First-principles data

Within r2SCAN+rVV10, GdSAt [Pmmn] is found to have a density of 6.07 g/cc and an energy relative to the most stable decomposition products of 24 meV atom⁻¹.
Within r2SCAN, Mg2Ga [P-62c] is found to have a cell volume per atom of 19.7 Å³/atom. Measurements on it find a volume of 20.15 Å³/atom (diffraction).
HfSiTe(010) surface [Cmcm] was studied in PBE, where its surface energy γ equals 0.01 J/m².
Li3AgCl4 [P-43m] was studied in DD-RSH-CAM with spin-orbit coupling, where its calculated energy gap equals 7.54 eV.